DFT results

GaScO₃ (space group R3) | DFT-PBEsol | volume per atom 11 Å3/atom
nickel monosilicide (space group Pmmn), uniaxial strain ∥ [001]: -4.5% | DFT-PBEsol | volume per atom 11 Å3/atom; vs observed: unstrained NiSi (Pnma): volume 12.15 Å³/atom (diffraction)